| crystal | symmetry | case | theory | K0 [GPa] | experiment |
|---|---|---|---|---|---|
| L12 trinickel silicide | - | on the lattice of Ni3Ge | r2SCAN | 176 | - |
| rhombohedral LaY4P5 | R-3m | - | SevenNet-0 (machine-learned potential) | 82 | - |
| cubic CoTi | Pm-3m | - | PBE | 168 | bulk modulus = 154 GPa |
| rhombohedral HgZn4S5 | R3m | - | SevenNet-0 (machine-learned potential) | 64 | - |
| cubic RbKPtI6 | F-43m | - | PBEsol | 13 | - |
| rhombohedral Zn4SeTe3 | R3m | - | PET-MAD-S 1.6 (machine-learned potential) | 50 | - |
| Zn2SSe | P3m1 | - | PBEsol | 71 | - |
| hexagonal Nb3S4 | P6_3/m | - | PBEsol | 103 | - |
| Ge3N4 | Fd-3m | on the lattice of Si3N4 | PET-OMat-S (machine-learned potential) | 487 | unstrained Ge3N4 (γ, Fd-3m): bulk modulus = 296 GPa |
| orthorhombic PbCdSSe | Pmm2 | - | PET-OMat-S (machine-learned potential) | 29 | - |
| Ca4CSI2 | C2/m | - | MACE-MPA-0 (machine-learned potential) | 38 | - |
| rocksalt hafnium mononitride | Fm-3m | - | PBE | 269 | bulk modulus = 306 GPa (rock salt, from single-crystal elastic constants) |
| D03-ordered triiron aluminide | - | - | LDA | 204 | bulk modulus = 136 GPa (298 K, isothermal) |
| monoclinic WHfSi2O8 | Pm | - | CHGNet 0.3.0 (machine-learned potential) | 217 | - |
| NbPt2Si3 | Pmc21 | - | PET-OMAD-S (machine-learned potential) | 182 | - |
| tetragonal In2AlSb3 | I-4m2 | - | PBEsol | 46 | - |